Pt4SiGe3 (space group Pm), -2.4% biaxial strain in the (001) plane | PBE | mean atomic volume 18.2 Å³ per atom
ordered Al0.5Ga0.5Sb (space group P4/mmm, tetragonal) | r2SCAN | mean atomic volume 23.6 Å³ per atom
SnCdO2 (tin cadmium oxide) (space group Cm, monoclinic) | rev-vdW-DF2 | mean atomic volume 15.6 Å³ per atom
La3In (space group P63/mmc), -2.4% biaxial strain in the (10-10) plane | vdW-DF | mean atomic volume 34.2 Å³ per atom [experiment: unstrained La3In (Pm-3m): volume 32.88 Å³/atom (diffraction)]